Computed values

compound, symmetry, case, observed, theory, result
chalcopyrite InCuSe2, -, -, volume = 24.29 Å³/atom (diffraction), PET-OMat-S+D3(BJ) (machine-learned potential), average volume per atom 24.3 Å^3/atom
Ge3Si3N8, Cc, +3% biaxial strain in the (010) plane, -, r2SCAN+D3(BJ)-ATM, calculated direct band gap 3.353 eV